Calculated properties

MgHfPt₄Zn₂ (space group P4/mmm) was studied in r²SCAN, where its volume per atom equals 15.6 Å^3/atom.
potassium hexafluoroplatinate(V) (KPtF₆) (space group R-3) was studied in r²SCAN, where its volume per atom equals 14.4 Å^3/atom.
Y₅SiSe₅ (space group C2/m) was studied in r²SCAN+rVV10, where its E_f equals -1.98 eV/atom.
LiMgPdSb (space group F-43m) was studied in r²SCAN (remark: metallic, and in good metals electrons carry most of the heat), where its bulk modulus divided by modulus of rigidity equals 3.38, its longitudinal sound velocity vL equals 4.20 km/s, its sound velocity vT (shear mode) equals 1.94 km/s, its Debye-averaged speed of sound equals 2.18 km/s, its Debye temperature equals 252 K and its minimal lattice thermal conductivity (k_min) equals 0.67 W/(m·K).
Within r²SCAN, Zr₅Pt (space group P4/mmm) is found to have a modulus of elasticity in shear of 42.0 GPa, a Young's modulus (Y) of 111 GPa, a Poisson's ratio (μ) of 0.33, a crystal density of 8.32 g/cc, a bulk modulus under hydrostatic loading of 106 GPa and a universal anisotropy factor AU of 1.1.
Y₆As₅Te (space group C2/m) was studied in r²SCAN+rVV10, where its real part ε1 of the complex permittivity for 633 nm light equals 11 and its ε″(633 nm) equals 7.1.
Within r²SCAN+U, NH₄FeMo₂O₈ (space group Pnma) is found to have a Bader volume averaged over N sites of 14.6 Å3, a Bader volume averaged over H sites of 2.6 Å3, a Bader volume averaged over Fe sites of 7.5 Å3, a Bader volume averaged over Mo sites of 10.8 Å3 and a Bader volume averaged over O sites of 16.0 Å3.
CsMn(SeO₄)₂ (space group C2/m) was studied in r²SCAN, where its site-averaged Mn spin moment (incl. induced contributions) equals 4 Bohr magnetons.
Within r²SCAN+U, Fe2VO3(PO4) (space group Cm) is found to have a μ_Fe of 3.44 Bohr magnetons and a μ_V of 0.13 Bohr magnetons.
Sc3CoCu2 (space group Cmmm) was studied in r²SCAN, where its density of electronic states at εF equals 0.64 per eV per atom.
RbTl2PuBr6 (space group P21/c) was studied in r²SCAN+U, where its net magnetic moment μ equals 0.50 μ_B/atom.
NiTeSe (space group Pmn2₁) was studied in r²SCAN, where its ρ × λ (worst axis) equals 449 ×10⁻¹⁶ Ω m².
Within r²SCAN, Na₂PtS₂ (space group Cmc2₁) is found to have a per-atom electron population of the occupied Pt(5d) states of 8.7, a VBM-referenced center of mass of the occupied Pt 5d partial DOS of -2.82 eV, a per-atom electron population of the occupied S(3p) states of 4.9 and a VBM-referenced center of mass of the occupied S 3p partial DOS of -3.11 eV.
CoV(PO4)2 (space group P21/m) was studied in r²SCAN+U, where its energy separation to the next valence band of the same spin equals 0.46 eV.
AgBiSe2 (space group Fdd2) was studied in r²SCAN+rVV10, where its volume per atom equals 24.9 Å^3/atom. In the lab, AgBiSe2 (R-3m) shows a volume of 24.77 Å³/atom (diffraction).
Ba₂Cu₂Cm₂Ti₂O₁₁ (space group P4/mmm) was studied in HSE, where its calculated smallest valence-to-conduction band separation at the same k-point equals 2.68 eV.